PET-OMAD-S (machine-learned potential) gives MgPb2S2Se (I4/mmm, No. 139) a C44 of 3.50 GPa and a ν (Hill average) of 0.355. GFN1-xTB (tight binding) gives Ga2Al2BP5 (R3m, No. 160) a C44 of 37.12 GPa, a ν (Hill average) of 0.293, a Vickers hardness predicted by an empirical model of 5.844 GPa, a polycrystalline longitudinal sound velocity of 6.660 km/s, a polycrystalline transverse sound velocity of 3.602 km/s and a Debye temperature Θ_D from the average sound velocity of 441.0 K. PET-OMat-S (machine-learned potential) gives BaPdLiGa (R3m, No. 160) a C44 of 5.05 GPa, a ν (Hill average) of 0.384, a polycrystalline longitudinal sound velocity of 3.044 km/s, a polycrystalline transverse sound velocity of 1.322 km/s and a Debye temperature Θ_D from the average sound velocity of 151.3 K. DFT-HSE06 gives ZrZnCoAl (F-43m) a C44 of 78.38 GPa, a ν (Hill average) of 0.339, a polycrystalline longitudinal sound velocity of 5.662 km/s, a polycrystalline transverse sound velocity of 2.792 km/s and a Debye temperature Θ_D from the average sound velocity of 381.4 K. MACE-MPA-0 (machine-learned potential) predicts that Ba2Sr2As2O (I4/mmm, No. 139) has a C44 of 21.81 GPa, a ν (Hill average) of 0.227, a polycrystalline longitudinal sound velocity of 3.956 km/s, a polycrystalline transverse sound velocity of 2.352 km/s and a Debye temperature Θ_D from the average sound velocity of 248.7 K. MACE-MPA-0 (machine-learned potential) gives RhNiCu (P3m1, No. 156) a C44 of 77.22 GPa, a ν (Hill average) of 0.305, a polycrystalline longitudinal sound velocity of 5.452 km/s, a polycrystalline transverse sound velocity of 2.889 km/s and a Debye temperature Θ_D from the average sound velocity of 412.9 K. SevenNet-l3i5 (machine-learned potential) predicts that LaPd2Al (P6_3/mmc, No. 194) has a C44 of 22.11 GPa, a ν (Hill average) of 0.388, a polycrystalline longitudinal sound velocity of 3.994 km/s, a polycrystalline transverse sound velocity of 1.708 km/s and a Debye temperature Θ_D from the average sound velocity of 208.5 K. PET-OMat-S (machine-learned potential) predicts that Cu2CdI4 (P-42m, No. 111) has a C44 of 12.87 GPa, a ν (Hill average) of 0.302, a polycrystalline longitudinal sound velocity of 2.539 km/s, a polycrystalline transverse sound velocity of 1.353 km/s and a Debye temperature Θ_D from the average sound velocity of 138.5 K. MACE-MPA-0 (machine-learned potential) predicts that LaLuScAu3 (I4/mmm, No. 139) has a C44 of 27.12 GPa, a ν (Hill average) of 0.336, a polycrystalline longitudinal sound velocity of 3.295 km/s, a polycrystalline transverse sound velocity of 1.636 km/s and a Debye temperature Θ_D from the average sound velocity of 193.1 K. PET-OMAD-S (machine-learned potential) predicts that Mg2AgGaTe4 (I-42m) has a C44 of 18.26 GPa, a ν (Hill average) of 0.333, a polycrystalline longitudinal sound velocity of 3.473 km/s, a polycrystalline transverse sound velocity of 1.737 km/s and a Debye temperature Θ_D from the average sound velocity of 183.4 K. PET-MAD-S 1.6 (machine-learned potential) gives CaInSnH (P3m1) a C44 of 21.38 GPa, a ν (Hill average) of 0.300, a polycrystalline longitudinal sound velocity of 3.560 km/s, a polycrystalline transverse sound velocity of 1.903 km/s and a Debye temperature Θ_D from the average sound velocity of 222.7 K. PET-OMat-S (machine-learned potential) predicts that Nb5Ni (P4/mmm, No. 123) has a C44 of 17.23 GPa, a ν (Hill average) of 0.438, a polycrystalline longitudinal sound velocity of 4.930 km/s, a polycrystalline transverse sound velocity of 1.637 km/s and a Debye temperature Θ_D from the average sound velocity of 215.2 K. PET-OMat-S (machine-learned potential) gives HfNb2TaN4 (P3m1, No. 156) a C44 of 149.3 GPa, a ν (Hill average) of 0.280, a polycrystalline longitudinal sound velocity of 6.858 km/s, a polycrystalline transverse sound velocity of 3.791 km/s and a Debye temperature Θ_D from the average sound velocity of 564.7 K. PET-OMAD-S (machine-learned potential) predicts that calcite-type lutetium borate has a C44 of 26.97 GPa, a ν (Hill average) of 0.370, a polycrystalline longitudinal sound velocity of 4.769 km/s, a polycrystalline transverse sound velocity of 2.167 km/s and a Debye temperature Θ_D from the average sound velocity of 321.4 K. PET-OMAD-S (machine-learned potential) gives Al2CS (P-4m2) a C44 of 76.45 GPa, a ν (Hill average) of 0.266, a polycrystalline longitudinal sound velocity of 8.562 km/s, a polycrystalline transverse sound velocity of 4.835 km/s and a Debye temperature Θ_D from the average sound velocity of 646.8 K. MACE-MPA-0 (machine-learned potential) gives Ag3AuO2 (R-3m, No. 166) a C44 of 4.71 GPa, a ν (Hill average) of 0.460, a polycrystalline longitudinal sound velocity of 3.023 km/s, a polycrystalline transverse sound velocity of 0.820 km/s and a Debye temperature Θ_D from the average sound velocity of 105.1 K. SevenNet-l3i5 (machine-learned potential) predicts that K4Na2AsSb (P-6m2, No. 187) has a C44 of 7.88 GPa, a ν (Hill average) of 0.277, a polycrystalline longitudinal sound velocity of 3.291 km/s, a polycrystalline transverse sound velocity of 1.828 km/s and a Debye temperature Θ_D from the average sound velocity of 183.8 K. SevenNet-0 (machine-learned potential) predicts that NbPd2Al (P4/mmm, No. 123) has a C44 of 42.27 GPa, a ν (Hill average) of 0.408, a polycrystalline longitudinal sound velocity of 4.429 km/s, a polycrystalline transverse sound velocity of 1.742 km/s and a Debye temperature Θ_D from the average sound velocity of 235.0 K. rigid-ion Morse (force field) gives zinc metasilicate (ZnSiO3) (R3c, No. 161) a C44 of 50.66 GPa, a largest normal-mode wavenumber at the simulation cell's Brillouin-zone center of 935.8 cm^-1, a ν (Hill average) of 0.326, a polycrystalline longitudinal sound velocity of 7.390 km/s, a polycrystalline transverse sound velocity of 3.759 km/s and a Debye temperature Θ_D from the average sound velocity of 606.3 K. PET-MAD-S 1.6 (machine-learned potential) gives K5CuO2Te (P4/mmm, No. 123) a C44 of 6.97 GPa, a ν (Hill average) of 0.311, a polycrystalline longitudinal sound velocity of 3.839 km/s, a polycrystalline transverse sound velocity of 2.009 km/s and a Debye temperature Θ_D from the average sound velocity of 219.1 K. PET-OMat-S (machine-learned potential) predicts that thallium lead iodide (TlPbI3) (R-3, No. 148) has a C44 of 4.35 GPa, a ν (Hill average) of 0.377, a polycrystalline longitudinal sound velocity of 1.771 km/s, a polycrystalline transverse sound velocity of 0.786 km/s and a Debye temperature Θ_D from the average sound velocity of 72.36 K. PET-MAD-S 1.6 (machine-learned potential) predicts that Cu2CaGeSe4 (I-42m) has a C44 of 17.16 GPa, a ν (Hill average) of 0.383, a polycrystalline longitudinal sound velocity of 3.820 km/s, a polycrystalline transverse sound velocity of 1.665 km/s and a Debye temperature Θ_D from the average sound velocity of 194.2 K. SevenNet-l3i5 (machine-learned potential) gives kesterite-type copper zinc germanium selenide a C44 of 28.23 GPa, a largest normal-mode wavenumber at the simulation cell's Brillouin-zone center of 236.1 cm^-1, a ν (Hill average) of 0.342, a polycrystalline longitudinal sound velocity of 4.027 km/s, a polycrystalline transverse sound velocity of 1.974 km/s and a Debye temperature Θ_D from the average sound velocity of 233.7 K. In the lab, Cu2ZnGeSe4 (I-42m) shows a Debye temperature of 260 K (polycrystal, from elastic constants, from ultrasonic pulse-echo speeds of sound). MACE-MPA-0 (machine-learned potential) gives NiAgCu2 (I-4m2, No. 119) a C44 of 66.86 GPa, a ν (Hill average) of 0.351, a polycrystalline longitudinal sound velocity of 4.532 km/s, a polycrystalline transverse sound velocity of 2.172 km/s and a Debye temperature Θ_D from the average sound velocity of 307.5 K.